{"compound": "ZnCu2AuSc4", "space_group": "R-3m, no. 166", "method": "WC", "volume [Å³/atom]": 17.6}
{"compound": "CdPd2", "space_group": "P63/mmc, no. 194", "method": "LDA", "density of states within about 0.2 eV of the Fermi level [states/eV per atom]": 0.353}
{"compound": "GaCu2CoSc4", "space_group": "R-3m, no. 166", "system": "+2.4% (10-10) biaxial strain, out-of-plane dimension fixed", "method": "r²SCAN", "remark": "doubtful", "energy relative to the unstrained cell [meV/atom]": 13.20}
{"compound": "FeGe2", "space_group": "P4/mmm", "system": "spins alternating (001) planes", "method": "AM05", "theoretical band gap [eV]": 0.00, "experimental value": "FeGe2 (I4/mcm): band gap = 0 eV (metallic, no gap)"}